Computed values

- Nb5Pb (Cmmm), ε_biax = +1% in the (010) plane: v2-sregTM electronic density of states near the Fermi level (within about 0.2 eV) 0.854 states/eV per atom
- Sr3Hg2Sn2 (Immm): PET-MAD-S 1.6 (machine-learned potential) bulk modulus K 35 GPa
- Y2NiIn (P21/m): OFR2 electronic density of states near the Fermi level (within about 0.2 eV) 0.567 states/eV per atom
- L12 CrPd3 (Pm-3m), -0.8% biaxial strain in the (001) plane: r²SCAN+rVV10 average volume per atom 14.5 Å^3/atom
- ordered In0.5Ga0.25Al0.25As (I-42m): GGA-PBEsol (remark: doubtful: the gap is so narrow that the bands may be inverted) mh* (harmonic average over directions) 0.052 m_0
- Cr3Ir13 (Amm2): HSE06 hybrid DFT electronic density of states near the Fermi level (within about 0.4 eV) 0.638 states/eV per atom, spin polarization P close to the Fermi level 17.61 %, largest single-site spin moment (m_max) 3.085 μ_B
- CrPt2Al (P4/mmm), lattice fixed to that of CrPt2Ga: PET-OMat-S (machine-learned potential) bulk modulus K 158 GPa
- ordered AlP0.6As0.4 (C2): GGA-PBEsol (remark: doubtful) electron band mass 0.31 m_0
- L10 NiFe, +0.75% uniaxial deformation along [110]: r2SCAN meta-GGA net spin moment 1.76 Bohr magnetons per atom [observed: unstrained Fe0.5Ni0.5 (alloy, Fm-3m): saturation moment per atom 1.65 μB (magnetisation)]
- In4NSb3 (I222): GGA-PBEsol average volume per atom 23.6 Å^3/atom
- Ni5Ag3 (Fmmm), ε = -3.6% along [100], all other strain components zero: GGA-PBEsol calculated bandgap energy 0.00 eV
- Ga3Al5N7Sb (P3m1): PET-MAD-S 1.6 (machine-learned potential) second-order elastic constant C44 7.11 GPa, Poisson's ratio (Hill) 0.356
- Mg2MoO5 (Cmcm): GGA-PBEsol formation energy per atom -2.36 eV per atom
- Pt2Si3 (P6_3/mmc): AM05 electronic density of states near the Fermi level (within about 0.2 eV) 0.294 states/eV per atom
- BaAgAl3 (I4mm): HSEsol average volume per atom 22.9 Å^3/atom
- CH4N2Se (P-42_1m): rVV10 (remark: doubtful) mh* (harmonic average over directions) 1.987 m_0